Calculations on cubic Sc₂O₃ (Ia-3) with r²SCAN yield an energy above hull (E_hull) of 0.0 meV per atom, a cohesive energy of 7.17 eV atom⁻¹ and a density of 3.85 g/cm3. Measurements on it find a cohesive energy of 7.03 eV per atom (with the zero-point motion left in, extrapolated to 0 K, from enthalpies of formation and atomisation) and a density of 3.864 g/cm³ (powder, given as specific gravity).